Simulation summary

compound  symmetry  case  measured  theory  calculated VBM–CBM gap [eV]
Ta11Mo  Immm  -  -  LDA  0.00
beta-InSe  P6₃/mmc, no. 194  sheared by +3.6% between the [1-100] and [11-20] axes  InSe (P63/mmc): band gap 1.34 eV (as the energy of the lowest free exciton, at 17 K, by optical absorption, on a single crystal)  LDA  0.26
tetragonal Mo₈Cr  I4/mmm, no. 139  biaxial ε∥ = -2%, (001) plane  -  HSE12s  0.00
monoclinic Co₂Pt₂Cu₃  C2/m, no. 12  (001) plane strained biaxially by +1.5%, remaining dimensions unchanged  -  HSE06  0.00
CdHgZn3Se5  Imm2  +3% biaxial strain in the (001) plane  -  PBEsol  0.43
β-RbCuC₂  -  -  -  r2SCAN  1.99
monoclinic Au₄Ag₂Cd₃  C2/m, no. 12  biaxial ε∥ = -0.8%, (010) plane  -  HSE12s  0.00
dreyerite (BiVO₄)  -  (100) plane strained biaxially by +1.6%, remaining dimensions unchanged  -  HSE06  4.01